* Mg2NiGaO6 (R3), -0.5% biaxial strain in the (0001) plane: r2SCAN meta-GGA average volume per atom 9.5 Å3/atom
* Ba2SO (Pmma, No. 51): N12 average volume per atom 25.4 Å3/atom
* thallium(I) telluride (Tl2Te) (P-3m1, No. 164), +1.5% (0001) biaxial strain: DFT (PBEsol) (remark: doubtful: it relaxed to a cell whose proportions differ from the given one's by over 8%) average volume per atom 33.8 Å3/atom [observed: unstrained Tl2Te (C2/c): volume 32.68 Å³/atom (293 K, diffraction)]
* Pt3PdNi4 (Pmm2, No. 25): DFT (PBEsol) average volume per atom 12.8 Å3/atom
* CoCu15 (P-6m2): DFT (PBEsol) average volume per atom 11.3 Å3/atom
* TiPdPb (F-43m, No. 216): HSE06 hybrid DFT average volume per atom 20.3 Å3/atom
* Sr6LiMgIn4 (C2/m, No. 12), ε_[100] = -1%, uniaxial: r2SCAN meta-GGA average volume per atom 34.1 Å3/atom
* WMo5Al2 (P-4m2): PET-OMat-S (machine-learned potential) average volume per atom 15.3 Å3/atom
* Ti2Rh (I4/mmm), at 10 GPa: HSE06 hybrid DFT average volume per atom 14.3 Å3/atom
* Ca2Ta2O7 (Fd-3m), +1% uniaxial strain along [110]: r2SCAN meta-GGA average volume per atom 13.0 Å3/atom [observed: unstrained Ca2Ta2O7 (Fd-3m): volume 12.67 Å³/atom (diffraction)]
* stannite copper cadmium germanium selenide, +2% (001) biaxial strain: DFT (PBEsol) average volume per atom 22.9 Å3/atom
* CaInSb (P63/mmc, No. 194), under an applied pressure of 2 GPa: DFT (PBEsol) average volume per atom 26.4 Å3/atom
* Au2HgGeS4 (I-42m, No. 121): DFT (PBEsol) average volume per atom 22.5 Å3/atom
* LiYCr2O6 (Pmn21, No. 31): PBE+U average volume per atom 10.4 Å3/atom
* Pb3SeOI2 (Cm, No. 8): DFT (PBEsol) average volume per atom 31.5 Å3/atom
* SrSb4O6Br2 (I4/mmm, No. 139), -0.75% (001) biaxial strain: rVV10 average volume per atom 18.5 Å3/atom